Computed values

Compound, Space group, Case, measured, Theory, Result
InCdKSb2, I-4m2, -, -, HSEsol, calculated bandgap 0.00 eV
ZnNa2Te2, Ibam, -, -, GGA-PBE, formation energy from the elements -0.74 eV atom⁻¹
NbS2Cl2, C2/m, -, volume = 21.75 Å³/atom (diffraction), HSE06+D3, V/N 20.6 Å^3/atom
Pa2O4S, R-3m, -, -, HSE, "calculated smallest direct band-gap energy Eg,dir 2.53 eV"
CuNi3Mn4P4, P-43m, -, -, r²SCAN, formation energy from the elements -0.41 eV atom⁻¹
ZnP2O6, P21, -, "ZnP2O6 (phase not stated): formation enthalpy = -497.9 kcal/mol, or -2.399 eV/atom (single crystal, 298.15 K)", r²SCAN, formation energy from the elements -2.19 eV atom⁻¹
TiCoSr2O6, Fm-3m, -, -, r2SCAN+U, calculated bandgap 0.95 eV
Tl4CsF5, I4, -, -, r2SCAN+rVV10, calculated bandgap 3.22 eV
Eu3SrO4, Pm-3m, -, -, r²SCAN, incompressibility 102 GPa
GdCr3B4O12, R32, -, -, r²SCAN, total magnetic moment per atom 0.80 Bohr magnetons per atom
Fe3Ca2O8, C2, -, -, r²SCAN, formation energy from the elements -2.06 eV atom⁻¹
Ga2Ni, Fm-3m, spin-restricted, -, r²SCAN, formation energy from the elements -0.32 eV atom⁻¹